Within r2SCAN, monoclinic ThY8C2N4F6 in No. 12 is found to have a K0 of 131 GPa.
Within the study of adsorption in HSE06 (starting from r2SCAN's structures), the (-111) triclinic Ni7CoSi8 surface in No. 2 is found to have an oxygen adsorption energy calculated with the HSE06 hybrid functional of -1.52 eV.
Within r2SCAN+rVV10, CdSe2O5 in Pbcn is found to have an average volume per atom of 15.3 Å^3/atom. As measured, CdSe2O5 (C2/c) has a volume of 14.89 Å³/atom (298 K, diffraction).
Within r2SCAN+rVV10, CaBiO2Cl in P21/m is found to have an average volume per atom of 18.4 Å^3/atom.
tetragonal InNb in No. 129 was studied in r2SCAN+rVV10, where its enthalpy of formation equals 0.06 eV atom⁻¹.
tetragonal Pd25Ti5Te8 in No. 87 was studied in r2SCAN, where its average volume per atom equals 20.5 Å^3/atom.
Within PBEsol, the (001) tetragonal Fe2SmSi2 surface in No. 139 (alternative slab cut, spin polarization off) is found to have a work function φ of 2.22 eV.
Within r2SCAN+rVV10, against HSE06's band edges, a H interstitial defect in trigonal AlSiCN in No. 156 is found to have a defect donor level below the conduction band edge of 2.05 eV, an acceptor level above the VBM of 2.37 eV, a depth ΔE of the deepest defect level from the closer of Ec and Ev of 2.05 eV and a ΔE_form(H_i, q = +1) at the VBM of 0.04 eV.
Within r2SCAN, monoclinic GaMgGeN3 in No. 8 is found to have an enthalpy of formation of -0.66 eV atom⁻¹.
orthorhombic Sb2TeSe2 in No. 62 was studied in r2SCAN+rVV10, where its theoretical density equals 5.97 g/cm³ and its cohesive energy equals 2.90 eV atom⁻¹.
rhombohedral Ir2Zr3C2 in No. 166 was studied in r2SCAN, where its calculated energy band gap equals 0.00 eV.
Within the filling of voids (a learned potential's choice of filling), La5Al3Ti3O18 in P-1 (element: Cu) is found to have a copper uptake in atoms per formula unit of 0.5.
monoclinic MgCuSi2O6 in No. 14 was studied in r2SCAN, where its G equals 64 GPa and its Young's modulus E equals 160 GPa.
Within r2SCAN+U, the (010) orthorhombic Sc2Cu2O5 surface in No. 33 is found to have a γ_surf of 1.24 J/m2.
Within r2SCANh, tetragonal AgPH2S in No. 84 is found to have an average volume per atom of 18.3 Å^3/atom.
trigonal Ti2Ge2F15 in No. 143 was studied in r2SCAN+U+rVV10, where its theoretical density equals 2.57 g/cm³ and its E_hull (compound itself excluded from the hull) equals 52 meV atom⁻¹.
monoclinic Na23Sb7S32 in No. 5 was studied in HSE06, where its calculated energy band gap equals 2.82 eV.
MnIr4Ga3 in Im-3m was studied in r2SCAN, where its theoretical density equals 15.50 g/cm³, its E_hull (compound itself excluded from the hull) equals -8 meV atom⁻¹, its cohesive energy equals 5.52 eV atom⁻¹ and its density of states at the Fermi energy equals 0.17 per eV per atom.
trigonal Ta2Cs3As4O12Cl in No. 147 was studied in r2SCAN, where its average volume per atom equals 20.8 Å^3/atom.
BaB2S in P4/mmm was studied in r2SCAN+rVV10, where its mean specific surface energy of the Wulff polyhedron equals 0.62 J/m2, its fraction of the Wulff shape covered by the predominant {hkl} family equals 62 %, its flatness of the equilibrium crystal habit equals 3.4, its elongation of the Wulff shape equals 1, its degree of sphericity of the equilibrium crystal habit equals 0.71 and its formation energy at a particle size of 5 nm equals -1.102 eV atom⁻¹.
Within r2SCAN, Nb2InC in Cmcm is found to have an average volume per atom of 15.7 Å^3/atom.
Ag2HgSnSe2S2 in C2 was studied in r2SCAN+rVV10, where its flatness of the equilibrium crystal habit equals 1.21, its fraction of the Wulff shape covered by the predominant {hkl} family equals 30 % and its mean specific surface energy of the Wulff polyhedron equals 0.41 J/m2.
La6RuI10 in P-1 was studied in r2SCAN+rVV10, where its average volume per atom equals 42.1 Å^3/atom.
Within r2SCAN, HfNi4Cu in F-43m is found to have an enthalpy of formation of -0.35 eV atom⁻¹.
hexagonal Os2B3 in No. 194 was studied in r2SCAN, where its enthalpy of formation equals -0.27 eV atom⁻¹.
Within r2SCAN+rVV10, triclinic TlIO7Se in No. 1 is found to have a G of 17 GPa and a Young's modulus E of 43 GPa.
orthorhombic FeMgO2 in No. 38 was studied in r2SCAN+U, where its magnetic moment per atom equals 0.00 μB/atom.
Within r2SCAN, InAl(PO4)2 in C2/m is found to have an enthalpy of formation of -2.54 eV atom⁻¹.
Within r2SCAN, NiPt3Al6 in P3m1 is found to have a K0 of 162 GPa.
monoclinic Ga2Be3Si6O18 in No. 5 was studied in HSE06, where its calculated smallest direct band-gap energy Eg,dir equals 6.70 eV.
The (10-12) surface of hexagonal TiC (titanium carbide) in No. 194 was studied in r2SCAN, where its work function φ equals 3.24 eV. Experiment gives TiC (Fm-3m) a work function of 3.35 eV (effective Richardson value, thermionic emission).
Within r2SCAN+rVV10, against HSE06's band edges, a H interstitial defect in monoclinic CuP2 (copper diphosphide) in No. 14 is found to have an acceptor level above the VBM of 0.78 eV and a depth ΔE of the deepest defect level from the closer of Ec and Ev of 0.72 eV.